Formula & Symmetry & Method & ΔH$_f$ [eV atom⁻¹] & observed \\
\hline
yttrium arsenide & F$\bar{4}$3m & r2SCAN+rVV10 & -1.23 & YAs (Fm-3m): formation enthalpy -324 kJ/mol (298 K, thermochemical tables) \\
TiW$_{12}$Mo$_{11}$O$_{48}$ & Cmmm & r2SCAN+U & -2.15 & - \\
NiGe$_2$Te$_2$O$_{12}$ & P$\bar{1}$ & r2SCAN+U & -1.14 & - \\
LiTi$_4$N$_4$ & I4/m & r2SCAN & -1.67 & - \\
CaRh$_2$B$_2$O & I4/mmm & r2SCAN & -1.25 & - \\
K$_2$SnSe$_3$ & P2$_1$/c & HSE06 & -1.00 & - \\
Co$_3$CuAl$_4$ & P4/mmm & r2SCAN & -0.47 & - \\
Ho$_2$CuSb$_4$ & P$\bar{4}$m2 & r2SCAN+rVV10 & -0.79 & - \\
Sc$_5$Pb$_3$ & P6$_3$/mcm & r2SCAN+rVV10 & -0.61 & formation enthalpy -490.4 kJ/mol (high-temperature direct synthesis calorimetry) \\
MgB$_2$C$_2$ & Ibam & r2SCAN & -0.09 & - \\
Y$_2$AgTl & Fm$\bar{3}$m & r2SCAN & -0.43 & - \\
D8₈ Mn$_5$Si$_3$ & - & r2SCAN & -0.37 & formation enthalpy -48 kcal/mol (D88, 298 K) \\
Cu$_2$CdSnSe$_3$S & Cm & r2SCAN+rVV10 & -0.46 & - \\
Al$_2$C & P6$_3$/mmc & r2SCAN & -0.07 & - \\
pyrite-type platinum(IV) oxide & - & r2SCAN & -0.57 & PtO2 (phase not stated): formation enthalpy -133.3 kJ/mol \\
strontium metaniobate & C2/c & HSE06 & -2.89 & - \\